When YIn4 in P21/m is calculated with GGA-PBEsol, the average volume per atom is 24.2 Å³ per atom.

In experiments on NpGa3 (Pm-3m), the ordered moment is 1.5 μB (for Np, Mössbauer spectroscopy). When NpGa3 in P4/mmm is calculated with optB86b-vdW (remark: not the ground state), the electronic density of states near the Fermi level (within about 0.4 eV) is 1.657 states/eV per atom and the max. atomic spin moment m_s is 3.467 μB.

We ran OFR2 on CaTaO2 in C2/m and found that its heat of formation is -2.12 eV/atom.

When CdZn4Se3Te2 in Cm (-0.8% biaxial strain in the (001) plane) is calculated with HSE, the maximum first-shell bond length around selenium is 2.638 Å and the strain component in the direction normal to (001) is 0.790 %.

When Lu3Rh2Pt in P4/mmm is calculated with MS-PBEl (remark: doubtful), the electronic density of states near the Fermi level (within about 0.2 eV) is 0.402 states/eV per atom.

When Mn3CdGe2 in P6/mmm, No. 191 is calculated with HSE, the calculated band gap E_g is 0.00 eV.

We ran rMS-RPBEl on Fe3Pt2 in P63/mmc, No. 194 and found that its magnetic moment per atom is 2.04 μ_B/atom.

When Ba2Co3P3 in Immm, No. 71 (at the lattice parameters of Ba2Pd3P3) is calculated with GGA-PBEsol, the electronic density of states near the Fermi level (within about 0.4 eV) is 0.994 states/eV per atom, the near-E_F spin polarization is -15.28 % and the max. atomic spin moment m_s is 0.980 μB.

In the lab, LiO (P63/mmc) shows an optical gap of 3.0 eV (powder, 295 K, UV/Vis diffuse reflectance). When hexagonal LiO in P63/mmc, No. 194 (initial structure: P63/mmc) is calculated with r²SCAN, the calculated E_g (direct) is 2.770 eV.

We ran HSE on YZrN2 in P4/mmm, No. 123 and found that its average volume per atom is 13.0 Å³ per atom.

We ran GGA-PBEsol on Y2Co4SiGe in Amm2, No. 38 (opposite spins on successive (010) layers) and found that its crystallographic density D_x is 7.008 g/cc and its average nearest-neighbour interatomic distance is 2.412 Å.

When V15Mn in Cmmm, No. 65 is calculated with PET-OMat-S (machine-learned potential), the average volume per atom is 13.2 Å³ per atom.

When Cu2InSn in Cmmm is calculated with PET-OMat-S (machine-learned potential) (remark: doubtful: it relaxed to a cell whose proportions differ from the given one's by over 8%; without LO-TO splitting), the maximum zone-center phonon frequency (no LO-TO splitting) is 157 cm-1.

When CrIr in P4/mmm is calculated with GAM (remark: doubtful: a missing or small moment may come from starting with too little spin, or none), the electronic density of states near the Fermi level (within about 0.2 eV) is 0.995 states/eV per atom, the avg. Fermi velocity v_F is 3.925 10⁵ m/s, the G_Hill is 197.6 GPa, the VRH-averaged elastic modulus E is 482.1 GPa, the C11 is 653.7 GPa and the C12 is 16.00 GPa.

We ran r²SCAN on AlAsSSe3 in P1, No. 1 and found that its average electron effective mass is 0.62 mₑ.

We ran r2SCAN-L on MoRu3Si2 in P4/mmm, No. 123 and found that its average volume per atom is 13.3 Å³ per atom.